DFT results

Crystal, Space group, Case, experiment, Functional, Remark, Volume per atom [Å3/atom]
La5Ag, P4/mmm, -, -, MS-B86bl, -, 33.3
In4BAs4Sb, R3m, -, -, PET-MAD-S 1.6 (machine-learned potential), -, 26.4
La3N2Se, C2/m, -, -, r2SCAN, -, 21.5
Mg6SeSTe4, C2/m, -, -, PBEsol, -, 23.4
ordered Sr0.25Ca0.75S, P4/mmm, -1.5% strain applied along the [110] axis, -, PET-OMat-S (machine-learned potential), -, 24.3
CaPdAgZn, R3m, -, -, PBEsol, -, 20.1
Ti2WMoS2Se6, Pmm2, -1% biaxial strain in the (010) plane, -, HSE06+D3(BJ), -, 18.7
ditantalum silicide (Ta2Si), I4/mcm, under biaxial strain of -2.4% in the (110) plane, -, PBEsol, -, 15.3
fluorite-type CoSi2, Fm-3m, -1% biaxial strain in the (111) plane, unstrained CoSi2 (Fm-3m): volume = 12.87 Å³/atom (diffraction), r2SCAN, -, 12.4
Ca3Cd2Cu2As4, P-3m1, under biaxial strain of -0.75% in the (11-20) plane, -, LDA, -, 20.2
Hf2ZrRuN4, P-6m2, -, -, AM05, -, 11.1
SrPdAuSiGe, C2, -, -, PBEsol, -, 19.4
TiCrSi3C5, P3m1, -, -, HSE06, -, 11.1
Ag3PdNi, P2/m, -, -, HSE06, doubtful, 16.1
In3Ga3AlSb7, R3m, -, -, PBEsol, -, 31.2
germanium disulfide (GeS2), I-42d, -, volume = 22.88 Å³/atom (diffraction), HISS, -, 24.0
HfMo2N, Cmmm, -, -, BLYP, -, 15.2
NbTa2C3, C2/m, -, -, HSE06, -, 11.0
Na4HgSb2, R-3m, -, -, r2SCAN, -, 33.8
CsRb2InBr3Cl, Pm, -, -, SCAN+rVV10, -, 39.6
HfAg2Zn, Fm-3m, -, -, MACE-MPA-0 (machine-learned potential), -, 17.8
CaZrIr2, P4/mmm, -, -, HSE06, -, 18.7
SnB2TiO6, R-3, under biaxial strain of +0.8% in the (11-20) plane, -, PBEsol, -, 11.1
niobium arsenide (NbAs), I41md, -, volume = 17.39 Å³/atom (diffraction), revPBE0, -, 17.3
Zr4SnC2Se, P-6m2, -, -, TPSS, -, 17.3
Sc2Ga2AlAs5, I-4m2, -, -, HSE06, -, 25.2
Ge3Te, P4/mmm, -, -, r2SCAN+rVV10, -, 22.5
ordered W0.5Mo0.5O3, R3m, -, -, revPBE0, -, 14.2
TaTi2Mo3Al2, C2, -, -, r2SCAN, -, 15.9
cubic perovskite CsYbCl3, -, +0.8% strain applied along the [110] axis, -, MACE-MPA-0 (machine-learned potential), -, 32.4
Nd6IrO12, R-3, -, -, SevenNet-0 (machine-learned potential), -, 15.5
strontium nitride fluoride (Sr2NF), R-3m, -, -, PET-MAD-S 1.6 (machine-learned potential), -, 19.1